[r²SCAN+rVV10] Mo4S2Se5Te in P3m1: average volume per atom = 20.6 Å^3/atom
[r²SCAN] UAu2 in Cmmm: average volume per atom = 20.7 Å^3/atom; vs lab value: UAu2 (P-3m1): volume 20.30 Å³/atom (diffraction)
[HSE] tetragonal C1 Ge6 Si3 in I-4m2: calculated minimum vertical band gap = 0.467 eV
[r²SCAN] orthorhombic Al1 B3 N1 P3 in Amm2: mass density = 2.936 g cm⁻³, mean nearest-neighbor separation = 1.824 Å, a-axis length = 3.194 Å, length of lattice vector b = 6.417 Å, c = 9.180 Å, mean bond length between the B site and its 4 nearest neighbours = 1.931 Å
[GGA-PBEsol] trigonal Cd4 Mg1 S8 Zn3 in P3m1, +1.6% strain applied along the [0001] axis: orientationally averaged effective hole mass (harmonic average) = 0.461 m₀, ΔE vs. the undeformed cell = 1.431 meV/atom, σ (uniaxial, tension positive) = 1.399 GPa
[GGA-PBEsol] orthorhombic Cu6 Ti1 Y1 in Pmm2: ΔE_f = -0.12 eV per atom
[r²SCAN] monoclinic Mo1 O6 Sr3 in P21/c, (100)-plane biaxial strain: +2%, cell clamped out of plane: ΔE vs. the undeformed cell = 8.441 meV/atom, mean in-plane stress (negative in compression) = 4.693 GPa
[MS-B86bl] orthorhombic Bi2 Pb1 S4 in Cmcm: electron effective mass = 0.20 m₀
[RS-DDH] triclinic C9H5N in P-1, external pressure of 0.5 GPa: calculated minimum vertical band gap = 5.141 eV
[r²SCAN] tetragonal Se4 Sn1 Tl2 Zn1 in I-42m: second-order elastic constant C33 = 80.47 GPa, second-order elastic constant C44 = 12.90 GPa, isotropic Poisson ratio (VRH) = 0.284, longitudinal wave speed c_L in a polycrystal = 2.681 km/s, polycrystalline transverse sound velocity = 1.472 km/s, Debye temperature from elastic constants = 161.8 K
[r²SCAN] tetragonal In1 Mn1 Rh2 in P4/mmm, (001) plane strained biaxially by +2%: net spin moment = 1.17 μ_B/atom
[r²SCAN] cubic C6 Hg1 N6 Ni1 in Fm-3m: average volume per atom = 22.5 Å^3/atom
[GGA-PBEsol] tetragonal Bi3 Br1 O4 in P4/mmm: electron effective mass = 0.25 m₀
[GGA-PBEsol] trigonal Ag1 Ga1 S2 in P3m1, -3% strain applied along the [11-20] axis (remark: doubtful): orientationally averaged effective hole mass (harmonic average) = 0.534 m₀
[GGA-PBEsol] orthorhombic Ag1 Ge2 P3 in Imm2: average volume per atom = 20.7 Å^3/atom
[GGA-PBEsol] orthorhombic In1 N4 Sc1 Y2 in Pmmm: ΔE_f = -1.37 eV per atom